CsNa2AuS2 (space group Pnnm) by HSE -> volume 29.3 A^3/atom
CuFeBr4 (space group P-42c) by r²SCAN -> volume 29.2 A^3/atom
potassium bifluoride (space group Cmc2_1) by r²SCAN -> volume 13.5 A^3/atom [experiment: KHF2 (I4/mcm): volume 13.68 Å³/atom (diffraction)]
stannite ZnCu2SiTe4 (space group I-42m) by HSEsol -> volume 26.0 A^3/atom
CrCaF6 (space group R-3) by r2SCAN+U -> volume 14.3 A^3/atom [experiment: volume 14.54 Å³/atom (diffraction)]
Ti2Sc2NaO4 (space group P-3m1) by r²SCAN -> volume 11.7 A^3/atom
TlCs3F6 (space group Fm-3m) by GGA-PBEsol -> volume 23.8 A^3/atom [experiment: TlCs3F6 (I4/mmm): volume 22.22 Å³/atom (diffraction)]
NiCeGe (space group Pnma) by r²SCAN -> volume 18.6 A^3/atom [experiment: volume 18.83 Å³/atom (diffraction)]
Li2SO4·H2O (space group P2_1) by r2SCAN+rVV10 -> volume 9.9 A^3/atom [experiment: volume 10.33 Å³/atom (diffraction)]
Ga4Zn2Au3Co3 (space group P4/mmm) by r²SCAN -> volume 13.8 A^3/atom
Li3Cr2O5 (space group P1) by r2SCAN+U -> volume 8.4 A^3/atom
Ga4CaN4 (space group R-3m) by r²SCAN -> volume 12.4 A^3/atom
InTeI (space group P3m1) by r2SCAN+rVV10 -> volume 39.6 A^3/atom [experiment: InTeI (P21/c): volume 38.96 Å³/atom (diffraction)]
bismuth oxide (space group Pmn2_1) by r2SCAN+rVV10 -> volume 18.5 A^3/atom [experiment: Bi2O3 (P-421c): volume 16.91 Å³/atom (diffraction)]
HfCrCuS4 (space group Imma) by r²SCAN -> volume 18.7 A^3/atom
platinum(II) iodide (space group R-3) by r2SCAN+rVV10 -> volume 37.1 A^3/atom
BaPdBi (space group Pnma) by r²SCAN -> volume 28.9 A^3/atom
BaCdZnBi2 (space group Pnma), no spin by r²SCAN -> volume 31.8 A^3/atom
CoVO5P (space group C2/c) by r²SCAN -> volume 11.0 A^3/atom
GaFeLa2O6 (space group P2_1/c) by r2SCAN+U -> volume 12.1 A^3/atom
IrEu2Li (space group Fm-3m) by r²SCAN -> volume 22.9 A^3/atom
Hf3Lu4O12 (space group R3) by r²SCAN -> volume 12.5 A^3/atom
Mg2NiFeO4 (space group Cc) by PBE+U -> volume 9.8 A^3/atom
AlBiBr6 (space group P-1) by GGA-PBE -> volume 40.2 A^3/atom